Calculated properties

- Sn3PtS8, sheet: r²SCAN ionization potential (IP) 6.8 eV
- TaV2MoO6 (R3), -0.5% uniaxial strain along [0001]: GGA-PBE magnetic moment 0.3 Bohr magnetons per atom
- B2 MgSc (Pm-3m), +1.6% uniaxial strain along [110]: r²SCAN V/N 23 Å³/atom
- CaMg4Mn (#187): GGA-PBE calculated density 2.166 g/cm³, unit-cell parameter a 5.890 Å, cell length c 9.809 Å, average distance from the Mn site to its 16 nearest neighbors 3.496 Å
- purple gold (AuAl2), under 5 GPa: r²SCAN D(E) averaged from about 0.2 eV below to about 0.2 eV above EF 0.284 states/eV per atom, mean magnitude of the group velocity on the Fermi surface 11.36 10⁵ m/s
- ZrWMo2N4 (#10), under 4.5 GPa: AM05 V/N 10 Å³/atom
- ordered CdS0.75Se0.25 (#156): GGA-PBE theoretical band gap Eg 0.7 eV
- ordered PdSn0.5Ge0.5 (#31), -1% [100] uniaxial strain: revPBE D(E) averaged from about 0.2 eV below to about 0.2 eV above EF 0.249 states/eV per atom
- Li4CoZnIn2 (#160), -0.8% (10-10) biaxial strain: CHGNet 0.3.0 (machine-learned potential) V/N 16 Å³/atom
- In2AsAlN4 (#6): TPSS (remark: doubtful: this method may have relaxed the cell to another structure than the given one) theoretical direct gap Eg,dir 1.167 eV
- ordered In1.5Al0.5O3 (#146): SevenNet-l3i5 (machine-learned potential) c44 66.83 GPa, VRH Poisson's ratio 0.310, aggregate compressional wave velocity VP 6.325 km/s, speed of sound (shear waves, polycrystal) 3.322 km/s, Debye temperature ΘD from the average sound velocity 483.7 K
- TaSiC2 (#186), under 12 GPa: GGA-PBEsol density of states at the Fermi energy 0.357 states/eV per atom
- Ba3MnTaO7 (#41): PBE+U V/N 15 Å³/atom
- SnGeSiCO8 (Imm2): HSE theoretical band gap Eg 3.9 eV
- CrFeBr6, sheet, +0.8% biaxial strain in its plane: revPBE (remark: not the ground state) magnetic moment 1.0 Bohr magnetons per atom
- VNiP (#216): GGA-PBE D(E) averaged from about 0.2 eV below to about 0.2 eV above EF 0.878 states/eV per atom, mean magnitude of the group velocity on the Fermi surface 1.678 10⁵ m/s, spin polarization P close to the Fermi level 64.16 %, maximum spin magnetic moment on a single atom 1.515 Bohr magnetons
- trigonal Te (#152), -1% (0001) biaxial strain: PBE+D3(BJ) strain energy per atom 0.939 meV atom⁻¹, mean in-plane stress σ∥ (positive = tensile) -0.484 GPa
- YNbO4 (#14), -1% (100) biaxial strain: DFT-LDA V/N 13 Å³/atom; vs measured: unstrained YNbO4 (C2/c): volume = 12.36 Å³/atom (diffraction)
- HfTi2V3N6 (#12): PET-OMAD-S (machine-learned potential) V/N 9 Å³/atom
- Al2NP (#156), -1% (0001) biaxial strain: r²SCAN (remark: without LO-TO splitting) maximum zone-center phonon frequency (no LO-TO splitting) 666 1/cm
- B6N5As (#8): rev-vdW-DF2 ΔHf -0.8 eV per atom
- HfZrSi2O8 (I-4m2), -2.4% uniaxial strain along [100], other dimensions held: GGA-PBEsol (remark: doubtful) electron effective mass 1.75 mₑ
- Nb2W3C2N3 (#6): AM05 ΔHf -0.8 eV per atom
- ordered Cd0.5Zn0.5Te (#156): PBEsol+D3 lowest zone-centre optic mode frequency (negative when imaginary) 20.99 1/cm